Computed values

Task: estimate the r2SCAN+rVV10 result for trigonal WZrSe$_{3}$Te (P$\bar{3}$m1, #164) (using the WMoSe$_{3}$Te cell parameters).
Answer: average distance from each atom to its closest neighbor 2.610 Å and average Zr-site bond length (6 nearest neighbors) 2.629 Å

Q: What does DFT-r2SCAN give for tetragonal Fe$_{4}$CoNi$_{15}$ (P4/mmm, #123) (ε_[110] = -2%, uniaxial)?
A: The volume per atom is 10.7 Å3/atom.

Task: estimate the SevenNet-l3i5 (machine-learned potential) result for orthorhombic IGZO (Imma, #74).
Answer: volume per atom 12.1 Å3/atom

Task: estimate the mBEEF result for PbSn2Te3 (P-3m1).
Answer: calculated VBM–CBM gap 0.27 eV

In the lab, GaP0.25As0.75 (alloy, F-43m) shows a band gap of 1.72 eV (film, photoluminescence).
Q: What does GW (G0W0 from PBE) give for orthorhombic ordered GaP$_{0.25}$As$_{0.75}$ (Amm2, #38)?
A: The calculated direct band gap is 1.533 eV.

Q: What does mTASK give for cubic Rb$_{2}$SiH$_{6}$ (Fm$\bar{3}$m, #225) (-1% (111) biaxial strain)?
A: The electron band mass is 0.49 m₀.

Task: estimate the DFT-r2SCAN result for Ca2Ag7AuP4 (Pm) (-2.4% biaxial strain in the (001) plane).
Answer: N(E) within ~0.4 eV of E$_{F}$ 0.165 states/eV per atom, ΔE vs. the undeformed cell 9.837 meV/atom and average in-plane normal stress (+ tensile, − compressive) -3.467 GPa

Q: What does HSE06+D3(BJ) give for monoclinic V2ReS6 (vanadium rhenium sulfide) (Cm, no. 8) (uniaxial strain ∥ [010]: +1.5%, transverse dimensions constant)?
A: The N(E) within ~0.2 eV of E$_{F}$ is 0.320 states/eV per atom.